Comparing methods with experiment: lattice constant a

YFe2Ge2 (I4/mmm)
- expt.: 3.966 Å (polycrystal, powder X-ray diffraction)
- expt.: 3.968 Å (ThCr2Si2-type tetragonal, X-ray powder diffraction refinement)
- calculated, r2SCAN: 3.919 Å
- calculated, PBEsol: 3.945 Å

tau-Ti3Ni20B6
- expt.: 10.577 Å (Cr23C6 type (tau))
- calculated, PBE: 10.51 Å

L10 NiZn
- expt.: 2.747 Å (tetragonally distorted CsCl type)
- expt.: 2.747 Å (β1, CuAu (L1_0) type, at 50 at.% Ni, X-ray diffraction)
- expt.: 2.73 Å (L1_0)
- calculated, PBE: 2.713 Å

rock-salt CrN (Fm-3m)
- expt.: 4.14 Å (cubic B1 rocksalt, paramagnetic, 300 K)
- expt.: 4.149 Å (face centred cubic)
- calculated, r2SCAN: 4.143 Å
- calculated, PBE0: 4.141 Å
- calculated, MS2: 4.133 Å
- calculated, LDA: 4.02 Å
- calculated, r2SCAN-L: 4.143 Å
- calculated, PBE+U: 4.203 Å
- calculated, SCAN: 4.139 Å
- calculated, HSE06: 4.141 Å

W2Ga5 (P4/mbm)
- expt.: 8.948 Å (Hg5Mn2 type, tetragonal, synthesised at 77 kbar)
- calculated, PBEsol: 9.078 Å

USb2 (P4/nmm)
- expt.: 4.281 Å (Cu2Sb type)
- expt.: 4.29 Å (tetragonal anti-Cu2Sb type, 300 K, powder X-ray diffraction)
- expt.: 4.27 Å (anti-Cu2Sb type, single crystal)
- calculated, PBEsol: 4.254 Å

Bi8Te9 (R-3m)
- expt.: 4.41 Å
- expt.: 4.425 Å (powder XRD)
- calculated, PBE+D3(BJ): 4.411 Å
- calculated, r2SCAN+D3(BJ): 4.414 Å

NaCuO (I4/mmm)
- expt.: 8.87 Å (diffraction)
- expt.: 8.861 Å (diffraction)
- calculated, r2SCAN: 8.749 Å
- calculated, PBEsol: 8.749 Å
- calculated, PBE: 8.903 Å

SmRhIn5 (P4/mmm)
- expt.: 4.614 Å (single crystal, single-crystal X-ray diffraction)
- calculated, PBEsol: 4.618 Å

21R-SiC
- expt.: 3.073 Å (21R (ccchcch stacking), hexagonal axes)
- expt.: 3.08 Å (21R)
- expt.: 3.079 Å (21R)
- calculated, r2SCAN: 3.078 Å
- calculated, PBEsol: 3.081 Å
- calculated, LDA: 3.059 Å
- calculated, PBE: 3.095 Å
- calculated, HSE06: 3.074 Å

Pt2In3 (P-3m1)
- expt.: 4.53 Å (D5_13)
- calculated, r2SCAN: 4.567 Å
- calculated, PBEsol: 4.541 Å
- calculated, PBE: 4.616 Å

CeRu2As2 (I4/mmm)
- expt.: 4.17 Å (300 K, powder XRD)
- calculated, PBEsol: 4.142 Å

LuFe2B2 (I4/mmm)
- expt.: 3.499 Å (ThCr2Si2 type, 298 K)
- calculated, PBE: 3.459 Å

TlCuSe2 (I-42d)
- expt.: 5.844 Å (chalcopyrite, 298 K, low-temperature form)
- calculated, B3LYP: 6.002 Å
- calculated, BLYP: 6.114 Å
- calculated, rVV10: 6.001 Å
- calculated, PBE: 5.963 Å
- calculated, PBEsol: 5.846 Å
- calculated, HSE06: 5.883 Å
- calculated, PBE0: 5.88 Å
- calculated, r2SCAN: 5.891 Å

C15 PuIr2
- expt.: 7.512 Å (MgCu2 type)
- expt.: 7.531 Å (cubic Laves phase (MgCu2 type))
- expt.: 7.518 Å (diffraction)
- calculated, PBEsol: 7.478 Å

LuZn4FeO7 (P63/mmc)
- expt.: 3.327 Å ((1,4)-type)
- calculated, PBE+U: 3.363 Å